DFT results

As measured, unstrained AgBr (Fm-3m) has a volume of 24.04 Å³/atom (diffraction).
Q: What does DFT (PBEsol) give for rock-salt AgBr in Fm-3m (+1% equibiaxial strain in (111))?
A: The mean atomic volume is 22.9 Å³ per atom.

Q: What does PET-OMat-S (machine-learned potential) give for ordered InP₀.₂₅As₀.₅Sb₀.₂₅ in Pmm2 (-1.2% equibiaxial strain in (001))?
A: The mean atomic volume is 30.1 Å³ per atom.